Computed values

* FeMnNi3 intermetallic (space group Cmcm), at 2.5 GPa: MEAM (force field) (remark: doubtful: it relaxed to a cell whose proportions differ from the given one's by over 8%) volume 11 Å³/atom
* hafnium germanide (Hf2Ge) (space group I4/mcm), +1.5% uniaxial strain along [110]: r²SCAN+D3(BJ)+SOC volume 19 Å³/atom
* AgF2 (space group Immm): vdW-DF-cx volume 14 Å³/atom; vs measured: AgF2 (Pbca): volume 13.80 Å³/atom (diffraction)
* Pb4GeS2Se3 (space group R-3m), -1.5% biaxial strain in the (11-20) plane: DFT (PBEsol) volume 25 Å³/atom
* platinum copper phosphide (Pt5CuP) (space group P4/mmm), +0.75% biaxial strain in the (001) plane: DFT (PBEsol) volume 15 Å³/atom
* ZnSbAs (space group P3m1): DFT (r2SCAN) volume 22 Å³/atom
* tungsten molybdenum selenide (WMoSe4) (space group Pm): GFN1-xTB (tight binding) (remark: doubtful: it relaxed to a cell whose proportions differ from the given one's by over 8%) volume 19 Å³/atom
* HfNb6C2N5 (space group Imm2), at 8 GPa: DFT (r2SCAN) volume 11 Å³/atom
* WCo3 intermetallic (space group P4/mmm): vdW-DF2 volume 13 Å³/atom; vs measured: WCo3 (P63/mmc): volume 11.69 Å³/atom (diffraction)
* chalcopyrite MgGeP2, +2% biaxial strain in the (001) plane: DFT (r2SCAN) volume 22 Å³/atom
* WTi4 intermetallic (space group C2/m): DFT (PBEsol) volume 16 Å³/atom
* HfPt2Se5Te (space group P3m1), +1.5% biaxial strain in the (0001) plane: rVV10 volume 24 Å³/atom
* strontium cadmium chloride (SrCd2Cl6) (space group C2/m): SevenNet-l3i5+D3(BJ) (machine-learned potential) volume 28 Å³/atom
* niobium sulfide (NbS2) (space group R-3m): rev-vdW-DF2 volume 20 Å³/atom
* vanadium chromium ruthenium nitride (V2CrRuN4) (space group P3m1): DFT (r2SCAN) volume 9 Å³/atom
* tetragonal CaTiO3 perovskite: rigid-ion Morse (force field) volume 11 Å³/atom; vs measured: volume 11.76 Å³/atom (298 K, diffraction)
* zinc-blende CdTe (space group F-43m): DFT (PBEsol) volume 34 Å³/atom; vs measured: volume 34.01 Å³/atom (diffraction)
* neptunium rhodium germanide (NpRh2Ge2) (space group I4/mmm): DFT (PBEsol) volume 17 Å³/atom
* InB3N3P (space group Amm2), at 6 GPa: DFT (r2SCAN) volume 13 Å³/atom
* Mn2NiGa3 intermetallic (space group P4/mmm): MACE-MPA-0 (machine-learned potential) volume 13 Å³/atom
* Cu2Au3Sb (space group Cmmm): DFT (LDA) volume 16 Å³/atom
* La5Ga4 (space group C2/m): DFT (PBEsol) volume 27 Å³/atom
* MnPd4 intermetallic (space group P-1), +1% uniaxial strain along [010]: PET-OMat-S (machine-learned potential) volume 15 Å³/atom
* hafnium ruthenium palladium phosphide (Hf2RuPdP2) (space group P-4m2): PET-OMat-S (machine-learned potential) volume 18 Å³/atom
* Ta5AgIn4 (space group P4/mmm), at 16 GPa: DFT (PBEsol) volume 17 Å³/atom
* titanium sulfide (TiS2) (space group C2/m): rev-vdW-DF2 volume 22 Å³/atom; vs measured: TiS2 (P-3m1): volume 18.96 Å³/atom (diffraction)
* Ni2GeO4 (space group Fd-3m): hybrid DFT (HSE06) volume 10 Å³/atom
* Ge3Bi2Se6 (space group R3m), at 0.5 GPa: rev-vdW-DF2 volume 25 Å³/atom
* Ni2Zn intermetallic (space group Immm): hybrid DFT (HSE06) (remark: doubtful: a missing or small moment may come from starting with too little spin, or none) volume 11 Å³/atom
* tungsten molybdenum silicide (W3MoSi8) (space group Cmmm), +2.4% biaxial strain in the (010) plane: DFT (r2SCAN) volume 14 Å³/atom
* NaSrHfNbO6 (space group P42/mmc): MACE-MPA-0 (machine-learned potential) volume 14 Å³/atom
* TiW2Al6 intermetallic (space group C222), at 6 GPa: EAM (force field) volume 16 Å³/atom